First-principles data

NaRuO2F2 (P21/c) was studied in r2SCAN, where its separation of the two highest valence bands in the VBM spin channel equals 0.21 eV.
Within r2SCAN, TiTa(PO4)3 (R3c) is found to have a shortest P–O bond length of 1.51 Å, a shortest Ti–O bond length of 1.91 Å and a shortest Ta–O bond length of 1.94 Å.
Within r2SCAN, hexagonal TaIrGa (P-6m2) is found to have a tantalum 5d occupation number per atom of 4.0, a Ta 5d-band center vs. E_F (occupied states) of -2.81 eV, an iridium 5d occupation number per atom of 7.9, an Ir 5d-band center vs. E_F (occupied states) of -3.39 eV, a gallium 4s occupation number per atom of 1.1 and a Ga 4s-band center vs. E_F (occupied states) of -7.50 eV.
Within r2SCAN, orthorhombic ScZn4Ga2 (Cmmm) is found to have a CIE L* of 83, a color coordinate a* of -1, a CIELAB b* of 0.00 and a CIELAB chroma C* of 1.
Within r2SCAN, tetragonal Au4Zn3Al (I4/mmm) is found to have a shortest Au–Al bond length of 2.72 Å and a shortest Au–Zn bond length of 2.72 Å.
Rb3NpF6 (C2) was studied in r2SCAN, where its separation of the two highest valence bands in the VBM spin channel equals 0.12 eV.
orthorhombic Sr4CuIn3 (Pmm2) was studied in r2SCAN, where its shortest Cu–In bond length equals 2.70 Å, its closest In–In contact distance equals 3.04 Å, its shortest Sr–Cu bond length equals 3.17 Å and its shortest Sr–In bond length equals 3.32 Å.
Within r2SCAN+rVV10, monoclinic dicesium plutonyl tetrachloride (C2/m) is found to have an average volume per atom of 28.2 Å3/atom. Measurements on it find a volume of 29.50 Å³/atom (141 K, diffraction).